Computed values

WC predicts that monoclinic SrCaGe$_2$Se$_4$ in P2/m (ε$_{biax}$ = -2.4% in the (001) plane) has a V/N of 24.6 Å^3/atom. BEEF-vdW predicts that VWS4 in Amm2 has a V/N of 19.4 Å^3/atom. DFT-LDA gives trigonal CoCu$_2$In$_2$ in P3m1 (external pressure of 16 GPa) a V/N of 13.9 Å^3/atom. WC gives InGaS2 in P21/m a V/N of 26.8 Å^3/atom. Stillinger-Weber (force field) gives monoclinic Cd$_3$HgSe$_2$STe in Cm a V/N of 28.4 Å^3/atom. PBEsol+D3(BJ) predicts that rhombohedral MgHg$_4$S$_4$Se in R3m has a V/N of 25.1 Å^3/atom. Measurements on Cu3N (Pm-3m) find a volume of 13.87 Å³/atom (diffraction). HSEsol predicts that Cu3N in Pm-3m has a V/N of 13.4 Å^3/atom. MS1 predicts that Ba3BeN2O in P4/mmm has a V/N of 20.7 Å^3/atom. N12 gives tetragonal NdTeSe$_2$O in P4/nmm a V/N of 22.6 Å^3/atom. WC predicts that KCdPO4 in I-4 has a V/N of 17.9 Å^3/atom. GGA-PBEsol gives monoclinic YPb$_2$BiO$_6$ in C2/m a V/N of 15.0 Å^3/atom. GGA-PBEsol predicts that orthorhombic Pt$_3$Au$_6$ZnHg$_2$ in Cmm2 (ε$_{biax}$ = -1% in the (100) plane) has a V/N of 16.6 Å^3/atom. GGA-PBEsol predicts that orthorhombic CoAu$_2$CuSn$_2$ in Immm (uniaxially strained by -1.5% along [100]) (remark: not the ground state) has a V/N of 17.1 Å^3/atom. BEEF-vdW predicts that monoclinic BaSnPbO$_3$ in Cc has a V/N of 22.9 Å^3/atom. r²SCAN gives orthorhombic Ba$_2$Ac$_2$O$_4$IBr in Amm2 a V/N of 26.5 Å^3/atom. GGA-PBEsol gives trigonal Sr$_2$SF$_2$ in P$\bar{3}$m1 a V/N of 20.2 Å^3/atom. DFT-LDA predicts that monoclinic Ca$_4$ZnCdAs$_4$ in Cm has a V/N of 22.9 Å^3/atom. vdW-DF2 gives GaTaO4 in Cmmm (+2% uniaxial strain along [010]) a V/N of 12.0 Å^3/atom. GGA-PBEsol predicts that monoclinic Sc$_6$Bi$_2$SbS$_3$ in C2/m (uniaxially strained by -0.8% along [010]) has a V/N of 20.8 Å^3/atom. r2SCAN+D3(BJ)-ATM gives monoclinic Sr$_5$MgO$_6$ in C2/m a V/N of 15.8 Å^3/atom. HSE predicts that trigonal In$_4$Al$_2$PSb$_5$ in P3m1 (ε$_{biax}$ = -1.5% in the (0001) plane) has a V/N of 30.7 Å^3/atom. r2SCAN+D3(BJ) gives Nb4C2SeSTe2 in Cm a V/N of 18.0 Å^3/atom. r²SCAN gives In3GaAlN5 in Cm (at 4 GPa) a V/N of 13.2 Å^3/atom. r2SCAN-L gives La2NiP2 in I4/mmm (+3% biaxial strain in the (100) plane) a V/N of 25.8 Å^3/atom.